| Formula | Symmetry | Case | Theory | Remark | Result | measured |
|---|---|---|---|---|---|---|
| Zr4ScSr23O32 | Cmmm | - | r2SCAN0 | - | total magnetic moment per atom 0.00 Bohr magnetons per atom | - |
| rhombohedral Bi2Te3 | - | - | r2SCAN+rVV10 | - | bulk modulus B 29 GPa | bulk modulus = 37.4 GPa (at room temperature) |
| BeGeN2 | Pmc21 | - | HSE06 hybrid DFT | - | electron complexity factor (HSE06) 1; effective mass m* of electrons along the axis of smallest mass from the HSE06 hybrid functional 0.26 m_0; HSE06 conduction-band effective mass in the heavy-mass direction 0.39 m_0; smallest HSE06-calculated vertical energy difference between the electron band and the next band near the CB edge 1.26 eV; assured Fermi surface complexity factor for electrons from HSE06 1; assured electron DOS mass m_de calculated with the HSE06 hybrid functional 0.31 m_0 | - |
| HfZr2N4 | I-42d | - | r2SCAN meta-GGA | - | total magnetic moment per atom 0.00 Bohr magnetons per atom | - |
| IrLaCa2 | Cmcm | - | r2SCAN meta-GGA | - | total magnetic moment per atom 0.00 Bohr magnetons per atom | - |
| TiFe3Bi3SrO12 | R3 | - | r2SCAN+U | - | bulk modulus B 117 GPa | - |
| tetragonal SiS2 | I-42d | (310) surface | r2SCAN+rVV10 | - | surface energy σ 0.83 J/m2 | - |
| Zn2HgTe3(010) slab | Cc | - | r2SCAN meta-GGA | on (010), next to Hg and Te | DFT-r2SCAN reaction barrier for H2 dissociation starting from the free molecule and clean surface 1.231 eV; r2SCAN dissociative adsorption energy of H2 (adjacent fragments) 0.95 eV; r2SCAN transition-state energy for H2 dissociation 1.23 eV | - |
| dolomite-type SrSnB2O6 | R-3 | - | G₀W₀@r2SCAN (with r2SCAN's spin-orbit coupling added) | - | calculated smallest direct gap from G0W0 with spin-orbit coupling 7.44 eV; calculated G₀W₀+SOC gap difference E_g(direct) − E_g(fundamental) 0.52 eV | - |
| Ta6Sr3Si4O26 | P-62m | - | HSE06 hybrid DFT | - | calculated energy band gap 4.70 eV | - |
| SnIr2Sb | Pmc21 | - | r2SCAN+rVV10 | - | crystallographic density D_x 13.82 g cm⁻³; energy above the convex hull of competing phases 17 meV per atom; cohesion energy 5.64 eV atom⁻¹; electronic density of states at the Fermi level N(E_F) 0.21 per eV per atom | - |
| Ga5As3Te3(010) slab | Pmm2 | - | r2SCAN meta-GGA | on the GaTe side of (010), next to Ga | r2SCAN CH4* dissociation barrier 1.67 eV; DFT-r2SCAN reaction barrier for CH4 dissociation starting from the free molecule and clean surface 1.568 eV; r2SCAN transition-state energy for CH4 dissociation 1.57 eV | - |